Computed values

ordered Mo0.5W0.5S2 [P-6m2, no. 187], Sc-for-Mo substitution (Sc_Mo), 11.1% Sc doping, -0.5% biaxial strain in the (0001) plane
functional: r²SCAN+D3(BJ)-ATM
computed widest DOS gap near the Fermi level EF: 1.056 eV
computed electronic gap between occupied and empty levels: 0.000 eV
experiment: undoped Mo0.5W0.5S2 (alloy, P63/mmc): band gap = 1.4 eV (photoluminescence at ambient conditions)